DFT results

Task: estimate the PBE result for TiVC [P3m1].
Answer: formation energy -0.5 eV per atom

Task: estimate the LAK result for PdAu [Imma] (remark: doubtful: it includes the strain energy of another functional's geometry).
Answer: formation energy 0.0 eV per atom

Task: estimate the PBEsol result for ordered RuGe₀.₅Si₀.₅ [No. 31].
Answer: formation energy -0.4 eV per atom

Q: What does r²SCAN give for Bi₂NiMn [No. 164] (remark: doubtful: it includes the strain energy of another functional's geometry)?
A: The formation energy is 0.0 eV per atom.

Task: estimate the MACE-MPA-0 (machine-learned potential) result for Co₂Pd [No. 12].
Answer: formation energy 0.1 eV per atom

Q: What does PBEsol give for RuAgCo [No. 107]?
A: The formation energy is 0.4 eV per atom.

Q: What does revPBE give for cubic perovskite potassium niobate?
A: The formation energy is -2.4 eV per atom.
As measured, KNbO3 (orthorhombic perovskite, Amm2) has a formation enthalpy of -1336 kJ/mol (powder, 298 K, oxide melt solution calorimetry with thermochemical cycle).

Q: What does PBE+D3(BJ) give for CdNSe₃ [No. 12]?
A: The formation energy is 0.3 eV per atom.

Q: What does SevenNet-0+D3(BJ) (machine-learned potential) give for Al₂GaLuO₆ [No. 12]?
A: The formation energy is -2.9 eV per atom.

Q: What does MS2 give for MgCa [No. 74] (remark: doubtful: it includes the strain energy of another functional's geometry)?
A: The formation energy is 0.0 eV per atom.

Q: What does LDA give for BiTaCs₂S₆ [No. 225] (remark: doubtful: it includes the strain energy of another functional's geometry)?
A: The formation energy is -0.9 eV per atom.

Task: estimate the PBE+U result for Sr2CrAs2O9 [P21/m].
Answer: formation energy -2.4 eV per atom

Q: What does LDA give for Ge2Sb2STe4 [Cm] (remark: doubtful: it includes the strain energy of another functional's geometry)?
A: The formation energy is 0.0 eV per atom.

Q: What does PBEsol give for ordered ZnS₀.₂Se₀.₈ [No. 160]?
A: The formation energy is -0.7 eV per atom.

Q: What does PET-OMat-S (machine-learned potential) give for MnCaLi₃P₃ [No. 148]?
A: The formation energy is -0.6 eV per atom.

Task: estimate the r²SCAN+rVV10 result for TaSbO5 [I4mm] (remark: doubtful: it includes the strain energy of another functional's geometry).
Answer: formation energy -2.1 eV per atom

Q: What does PBE+D3(BJ) give for orthorhombic silicon disulfide?
A: The formation energy is -0.7 eV per atom.
In the lab, it shows a formation enthalpy of -250.6 kJ/mol (298 K).

Q: What does r²SCAN give for CoCr₂Mn [No. 156] (remark: doubtful: it includes the strain energy of another functional's geometry)?
A: The formation energy is 0.5 eV per atom.

Task: estimate the PBE result for CuNi₃MgP₁₀ [No. 160].
Answer: formation energy -0.1 eV per atom

Q: What does PBE+U give for Ir₆Gd₃GeSi₂ [No. 194]?
A: The formation energy is -0.8 eV per atom.

Task: estimate the MACE-MPA-0+D3(BJ) (machine-learned potential) result for AlGaO₃ [No. 155] (ordered, space group R32, 71% unlike pairs).
Answer: formation energy -2.7 eV per atom

Q: What does PET-OMat-S (machine-learned potential) give for Ti₃Si₃N₈ [No. 6]?
A: The formation energy is -1.2 eV per atom.

Task: estimate the r²SCAN result for Pb₃Si₅ [No. 160] (remark: doubtful: it includes the strain energy of another functional's geometry).
Answer: formation energy 0.4 eV per atom

Task: estimate the PET-OMat-S (machine-learned potential) result for zirconium tin carbide MAX phase.
Answer: formation energy -0.8 eV per atom

Task: estimate the PET-MAD-S 1.6 (machine-learned potential) result for Sn₅Ge₂Si₅ [No. 25].
Answer: formation energy 0.1 eV per atom

Q: What does PBE+U give for CrCo₆O₈ [No. 2]?
A: The formation energy is -1.4 eV per atom.

Q: What does r²SCAN+rVV10 give for MoZrCN [No. 156] (remark: doubtful: it includes the strain energy of another functional's geometry)?
A: The formation energy is -0.6 eV per atom.

Q: What does PBEsol give for Ga₆NAs₅ [No. 156]?
A: The formation energy is -0.2 eV per atom.

Q: What does MACE-MPA-0 (machine-learned potential) give for GeGaSbS4 [I-4m2]?
A: The formation energy is -0.2 eV per atom.

Task: estimate the PET-OMat-S (machine-learned potential) result for PtPdSi2 [P4/mmm].
Answer: formation energy -0.3 eV per atom

Task: estimate the PBE result for AlN [F-43m].
Answer: formation energy -1.4 eV per atom
When AlN (P63mc) is measured, the formation enthalpy is -76.1 kcal/mol (298 K, dissociation pressure).

Q: What does PBE give for InGaSeTe [Amm2]?
A: The formation energy is -0.4 eV per atom.